Computed values

Si4Ta2TiZr [No. 6] by WC -> N(E) within ~0.2 eV of E_F 0.486 states/eV per atom
CsCl-type RuTi by r2SCAN-L -> theoretical electronic band gap 0.00 eV [expt.: band gap 0 eV (B2, a metal, no gap)]
B1 OSr by DFT-LDA -> bulk modulus B 104 GPa [expt.: bulk modulus 88 GPa (rocksalt, adiabatic)]
Al2Co3 [No. 166], +1.6% [0001] uniaxial strain, lateral dimensions fixed by PBEsol+DMFT -> maximum long-time d-shell magnetic moment in the paramagnetic phase 0.561 μB, maximum equal-time d-shell moment 1.482 μB, quasiparticle mass renormalisation 1.959
Ta6W [No. 148] by r2SCAN meta-GGA -> theoretical electronic band gap 0.00 eV
AgAl3Pr [No. 107] by PBEsol+SOC -> magnetization M 0.43 μB per atom
GeSn [No. 38], -1.5% [100] uniaxial strain, lateral dimensions fixed by PBEsol+SOC -> N(E) within ~0.2 eV of E_F 0.392 states/eV per atom
Cd2SSe3Zn2 [No. 113] by HSE06 hybrid DFT -> volume 25.0 A^3/atom
NbRh7 [No. 225] by MACE-MPA-0 (machine-learned potential) -> volume 14.6 A^3/atom
n-decane (C10H22), 1 GPa by r2SCAN+D3(BJ) -> volume 6.7 A^3/atom [expt.: C10H22 (P-1) at ambient pressure: volume 7.93 Å³/atom (150 K, diffraction)]
Hf2N [No. 136] by WC -> N(E) within ~0.2 eV of E_F 0.418 states/eV per atom
Y2WMoGe2C [Cm] by r2SCAN meta-GGA -> minimum first-shell distance around Ge 2.574 Å, longest Ge–neighbour distance in the first coordination sphere 2.663 Å
Ru5Ir [Cmmm] by RPA@PBEsol (remark: doubtful: it includes the strain energy of another functional's geometry) -> formation energy per atom 0.06 eV/atom
Sn4Se3Te [Cmmm], +2.4% biaxial strain in the (010) plane, other dimensions held by DFT (PBEsol) -> theoretical electronic band gap 0.00 eV
Co3IrPt [No. 160] by SevenNet-l3i5 (machine-learned potential) -> bulk modulus B 241 GPa
Sc2VNiO6 [P21/c] by r2SCAN meta-GGA -> crystallographic density D_x 4.872 g cm⁻³, avg. NN distance r_NN 1.956 Å, lattice constant a 5.002 Å, lattice parameter b 5.374 Å, c-axis lattice parameter 8.980 Å, conventional unit cell angle β 123.4 °